r2SCAN+rVV10 gives half-Heusler HfCoSb in F-43m a lattice constant a of 6.009 Å. Experiment gives HfCoSb (F-43m) a = 6.04 Å.

r2SCAN-L predicts that orthorhombic ZnSiN2 in Pna21 has a lattice constant a of 5.237 Å, a lattice constant b of 6.265 Å and a lattice constant c of 5.034 Å. Measurements on ZnSiN2 (Pna21) find a = 5.246, b = 6.28, c = 5.022 Å (powder XRD, on the paper's own axes).

HSE06+D3 predicts that IrGe in Pnma has a formation energy of -0.48 eV per atom. Experiment gives it a formation enthalpy of -66.21 kJ/mol, or -0.3431 eV/atom (direct synthesis calorimetry).

r2SCAN0 predicts that C14 YOs2 has a volume of 17.6 Å³ per atom.

r2SCAN meta-GGA predicts that tetragonal CsAuI3 perovskite has a lattice constant a of 8.355 Å and a lattice constant c of 12.265 Å. In experiments on it, a = 8.285, c = 12.085 Å (tetragonal distorted perovskite, single crystal, 298 K, single-crystal X-ray diffraction).

rVV10 predicts that rock-salt CoO in Fm-3m (remark: the mean of the levels into which its lower symmetry splits it; the same as its TO mode, since it is a metal in this method) has a LO phonon at Γ of 344 cm⁻¹. Measurements on it find a zone-centre LO phonon of 546 cm⁻¹.

rVV10 predicts that CsCl-type TmZn has a bulk modulus of 66 GPa. When TmZn (Pm-3m) is measured, the bulk modulus is 70.7 GPa (300 K).

HSE06 hybrid DFT gives chalcopyrite AgGaSe2 in I-42d a computed least direct gap of 1.40 eV. In the lab, AgGaSe2 (I-42d) shows a band gap of 1.85 eV (chalcopyrite).

PBE0 predicts that fluorite-type CoSi2 in Fm-3m has a volume of 12.4 Å³ per atom. Experiment gives it a volume of 12.87 Å³/atom (diffraction).

r2SCANh predicts that scheelite SrWO4 in I41/a (remark: of the electrons alone, at long wavelengths) has a refractive index of 1.80 and a birefringence of 0.00792. When it is measured, the refractive index is 1.8897 (scheelite, single crystal, at 632.8 nm, in the basal plane, minimum deviation prism).

HSE06 with spin-orbit coupling predicts that alpha-Cd3P2 in P42/nmc (on the r2SCAN structure) has a computed band gap of 0.66 eV. Experiment gives Cd3P2 (P42/nmc) a band gap of 0.55 eV (bulk).

BLYP gives CdCl2-type FeCl2 (remark: it relaxed far from the starting structure) a magnetic moment of 1.33 μB per atom. Experiment gives FeCl2 (R-3m) a saturation moment per atom of 1.467 μB (single crystal, in a saturating field, 4.2 K, saturation magnetisation above the metamagnetic transition).

SCAN gives Li4GeS4 in Pnma a volume of 18.5 Å³ per atom. Measurements on Li4GeS4 (Pnma) find a volume of 18.59 Å³/atom (diffraction).

optB86b-vdW gives cubic SiP2O7 in Pa-3 a formation energy of -2.35 eV per atom.

B3LYP gives CaSnO3 in Pnma an isotropic shear modulus of 86.0 GPa, an isotropic Young's modulus of 218 GPa, an isotropic Poisson's ratio of 0.268, an elastic constant C11 of 290 GPa, an elastic constant C12 of 96.3 GPa and an elastic constant C13 of 108 GPa. In the lab, it shows a shear modulus of 88 GPa (powder, ultrasonic interferometry).

r2SCAN+D3 gives hedenbergite (CaFeSi2O6) (remark: in its own antiferromagnetic order) a magnetic moment of 0.00 μB per atom.

revTPSS gives CsMnBr3 in P63/mmc an isotropic shear modulus of 5.51 GPa, an isotropic Young's modulus of 14.2 GPa, an isotropic Poisson's ratio of 0.290, an elastic constant C11 of 20.6 GPa, an elastic constant C12 of 6.3 GPa and an elastic constant C13 of 3.5 GPa.

DFT (PBE) predicts that YNiAl in P-62m has a formation energy of -0.61 eV per atom.

r2SCAN0 predicts that Re2C in P63/mmc has an elastic constant C33 of 1104 GPa, an elastic constant C44 of 302 GPa and an elastic constant C66 of 291 GPa.

DFT (PBE) gives Sc5Sn3 in P63/mcm a lattice constant a of 8.451 Å and a lattice constant c of 6.101 Å. As measured, it has a = 8.35, c = 6.055 Å (diffraction).

optB86b-vdW gives HoB2 in P6/mmm a lattice constant a of 3.274 Å and a lattice constant c of 3.821 Å. Experiment gives it a = 3.279, c = 3.811 Å (AlB2 type, X-ray powder diffraction).

revTPSS predicts that fct FePt has a volume of 13.5 Å³ per atom. When it is measured, the volume is 13.70 Å³/atom (diffraction).

HSE06+D3 predicts that antiferroelectric KCN has a lattice constant a of 4.115 Å, a lattice constant b of 6.023 Å and a lattice constant c of 5.269 Å. Experimentally, it has a = 4.2 Å (neutron diffraction, on the paper's own axes).

vdW-DF2 predicts that rock-salt PbSe has a bulk modulus of 40 GPa. When PbSe (Fm-3m) is measured, the bulk modulus is 48.5 GPa.